DFT results

We ran DFT-PBEsol on the (010) facet of ordered Cd₀.₅Zn₀.₅O (space group Cmc2₁, #36) (12.6 Å thin film) (remark: doubtful: the gap is so narrow that the bands may be crossed or inverted) and found that its computed smallest direct gap is 0.022 eV.
We ran HISS+SOC on ScSbSe₂Te (space group Cm, #8) and found that its computed smallest direct gap is 1.256 eV.
When the (110) surface of In2GeS (space group I-42d) (4.2 Å film) is calculated with sX-LDA, the computed smallest direct gap is 1.777 eV.
We ran DFT-HSE06 on Sn₂Si₅ (space group C2/m, #12) and found that its computed smallest direct gap is 0.707 eV.
When the (100) facet of plattnerite (lead dioxide) (10.0 Å thin film) is calculated with DFT-HSE06, the computed smallest direct gap is 1.402 eV.
We ran DFT-HSE06 on the (010) facet of Ga₃In₂N₃As₂ (space group Cm, #8) (3.6 Å thin film) and found that its computed smallest direct gap is 2.656 eV.
When CdI2 (P63mc) is measured, the smallest direct gap is 3.8 eV (at an unstated temperature, by optical reflectivity, on a single crystal). When CdI2 (space group P-3m1) is calculated with GLLB-SC, the computed smallest direct gap is 3.767 eV.
When the (11-20) facet of HgNa₂K₂As₂ (space group R-3m, #166) (5.3 Å thin film) is calculated with r2SCAN+D3(BJ)-ATM, the computed smallest direct gap is 1.148 eV.
We ran HSE06+D3(BJ) on a 2D sheet of ordered SnS₁.₆Se₀.₄ (space group C2/m, #12) (1-layer) and found that its computed smallest direct gap is 1.796 eV and its hole mass (harmonic mean over directions) is 0.402 m_e.
We ran DFT-PBEsol on AlAg₂F₅ (space group Immm, #71) and found that its computed smallest direct gap is 1.428 eV.
When Ba₄SbBiO (space group I4mm, #107) is calculated with MS1, the computed smallest direct gap is 0.866 eV.
When the (001) facet of BeRbI₃ (space group C2/m, #12) (12.0 Å thin film) is calculated with DFT-HSE06, the computed smallest direct gap is 5.024 eV.
We ran rVV10 on a sheet of InGaSSe (space group P3m1) (1 layer) and found that its computed smallest direct gap is 1.096 eV.
When the (110) facet of AgKCsSb (space group Ama2, #40) (5.1 Å thin film) is calculated with DFT-HSE06, the computed smallest direct gap is 0.628 eV.
When the (100) facet of Sr₄SbBr₅ (space group C2/m, #12) (9.2 Å thin film) is calculated with optB86b-vdW, the computed smallest direct gap is 1.654 eV.
We ran DFT-HSE06 on AcNaPo₂ (space group R-3m, #166) and found that its computed smallest direct gap is 2.309 eV.
When Pd₃Rb₂S₄ (space group Fddd, #70) is calculated with HSE03, the computed smallest direct gap is 2.213 eV.
Measurements on WSSe (alloy, P63/mmc) find an optical gap of 1.77 eV (1 layer, micro-photoluminescence peak). We ran HSE06+D3(BJ) on WSSe (space group Pmma, #51) and found that its computed smallest direct gap is 1.843 eV and its hole mass (harmonic mean over directions) is 0.689 m_e.
We ran DFT-HSE06 on the (10-10) surface of KRhSe2 (space group P-3m1) (16.5 Å film) and found that its computed smallest direct gap is 1.432 eV.
When Pb4CdS5 (space group I4/m) is calculated with HISS, the computed smallest direct gap is 1.687 eV and the hole mass (harmonic mean over directions) is 0.338 m_e.
When Ag2SO3 (P21/c) is measured, the optical gap is 3.31 eV (powder, UV-vis diffuse reflectance). We ran DFT-HSE06 on silver sulfite (space group P2₁/c, #14) and found that its computed smallest direct gap is 3.819 eV.
When rubidium calcium chloride (space group R3c, #161) is calculated with DFT-PBEsol, the computed smallest direct gap is 5.248 eV.
When Cd₅SSe₂Te₂ (space group Cm, #8) is calculated with PBEsol+D3, the computed smallest direct gap is 0.466 eV.
When the (010) facet of Sn₂CaRb₂Se₄ (space group C2/m, #12) (6.2 Å thin film) is calculated with DFT-HSE06 (remark: doubtful: the cell's symmetry or starting geometry may have kept it from a lower structure), the computed smallest direct gap is 2.324 eV.